formula, symmetry, system, measured, functional, result
MnScGaS4, Pnma, "gap: HSE06, wavelength: 589, thickness: 500", -, r2SCAN with independent particles and HSE06's gap, polarization-dependent absorption edge shift 0.22 eV; α at λ = 589 nm 0.00 per μm; photovoltaic efficiency limit for an absorber thickness of 500 nm 6.6 %; ε∞ (IPA) 6.09
Ba2CuTeO6, C2/m, -, -, r2SCAN+U with independent particles and r2SCAN+U's gap, polarization-dependent absorption edge shift 0.12 eV; ε∞ (IPA) 4.37; α at λ = 589 nm 1.13 per μm; photovoltaic efficiency limit for an absorber thickness of 50 nm 8.0 %
beta-SrHfS3, -, "gap: G0W0, wavelength: 248, thickness: 500", -, r2SCAN+rVV10 with independent particles and G0W0's gap, polarization-dependent absorption edge shift 0.03 eV; α at λ = 248 nm 105.92 per μm; photovoltaic efficiency limit for an absorber thickness of 500 nm 8.4 %; ε∞ (IPA) 6.73
CuO, P-1, "gap: own, wavelength: 589, thickness: 30", "CuO (C2/c): electronic permittivity 6.45 (polycrystal, ellipsometry)", r2SCAN+U with independent particles and r2SCAN+U's gap, polarization-dependent absorption edge shift 0.09 eV; α at λ = 589 nm 17.49 per μm; photovoltaic efficiency limit for an absorber thickness of 30 nm 15.2 %; ε∞ (IPA) 7.49
TaVO4, I41md, "gap: own, wavelength: 633, thickness: 200", -, r2SCAN+U+rVV10 with independent particles and r2SCAN+U+rVV10's gap, polarization-dependent absorption edge shift 0.17 eV; α at λ = 633 nm 5.09 per μm; photovoltaic efficiency limit for an absorber thickness of 200 nm 21.1 %; ε∞ (IPA) 6.10
DyCuO3, Pnma, "gap: HSE06, wavelength: 589, thickness: 30", -, r2SCAN+U+rVV10 with independent particles and HSE06's gap, polarization-dependent absorption edge shift 0.04 eV; α at λ = 589 nm 0.00 per μm; photovoltaic efficiency limit for an absorber thickness of 30 nm 10.0 %; ε∞ (IPA) 7.89
Al2Te3, Imm2, -, -, r2SCAN+rVV10 with independent particles and HSE06's gap, polarization-dependent absorption edge shift 1.01 eV; ε∞ (IPA) 7.19; photovoltaic efficiency limit for an absorber thickness of 500 nm 13.7 %; α at λ = 589 nm 0.66 per μm
Ti2PoO6, Pbcn, "gap: own, wavelength: 589, thickness: 500", -, r2SCAN with independent particles and r2SCANh's gap, polarization-dependent absorption edge shift 0.06 eV; α at λ = 589 nm 0.00 per μm; photovoltaic efficiency limit for an absorber thickness of 500 nm 0.2 %; ε∞ (IPA) 6.40; V-number 15.0
TiVO3, R3c, -, -, r2SCAN+U with independent particles and r2SCAN+U's gap, polarization-dependent absorption edge shift 0.00 eV; ε∞ (IPA) 10.74; α at λ = 589 nm 47.90 per μm; photovoltaic efficiency limit for an absorber thickness of 30 nm 14.0 %
V2WO6, P-31m, -, -, r2SCAN+U with independent particles and r2SCAN+U's gap, polarization-dependent absorption edge shift 0.24 eV; ε∞ (IPA) 9.21; α at λ = 589 nm 19.83 per μm; photovoltaic efficiency limit for an absorber thickness of 30 nm 8.6 %
Ti2O3, Pbcn, -, "Ti2O3 (R-3c): electronic permittivity 31.2 (in the basal plane, IR reflectance oscillator fit)", r2SCAN+U with independent particles and r2SCAN+U's gap, polarization-dependent absorption edge shift 0.04 eV; ε∞ (IPA) 6.39; α at λ = 589 nm 11.57 per μm; photovoltaic efficiency limit for an absorber thickness of 30 nm 12.1 %
Mg2TaCu3As4, P-42m, "gap: HSE06, wavelength: 589, thickness: 500", -, r2SCAN with independent particles and HSE06's gap, polarization-dependent absorption edge shift 0.09 eV; α at λ = 589 nm 1.96 per μm; photovoltaic efficiency limit for an absorber thickness of 500 nm 12.7 %; ε∞ (IPA) 9.93
Mg2HgTe3, Cc, -, -, r2SCAN+rVV10 with independent particles and HSE06's gap, polarization-dependent absorption edge shift 0.03 eV; ε∞ (IPA) 6.59; photovoltaic efficiency limit for an absorber thickness of 500 nm 19.9 %; α at λ = 589 nm 0.91 per μm
ordered In0.5Ga0.5O, I4/mcm, -, -, r2SCAN with independent particles and HSE06's gap, polarization-dependent absorption edge shift 1.21 eV; ε∞ (IPA) 6.53; photovoltaic efficiency limit for an absorber thickness of 500 nm 23.8 %; α at λ = 589 nm 16.07 per μm
Hf2TiNb3O9N3, P21, "gap: HSE06, wavelength: 589, thickness: 500", -, r2SCAN with independent particles and HSE06's gap, polarization-dependent absorption edge shift 0.07 eV; α at λ = 589 nm 0.00 per μm; photovoltaic efficiency limit for an absorber thickness of 500 nm 0.6 %; ε∞ (IPA) 6.33; V-number 18.7
W15Te6Se10S14, P-6, "gap: HSE06, wavelength: 589, thickness: 500", -, r2SCAN+rVV10 with independent particles and HSE06's gap, polarization-dependent absorption edge shift 1.34 eV; α at λ = 589 nm 3.89 per μm; photovoltaic efficiency limit for an absorber thickness of 500 nm 26.3 %; ε∞ (IPA) 11.97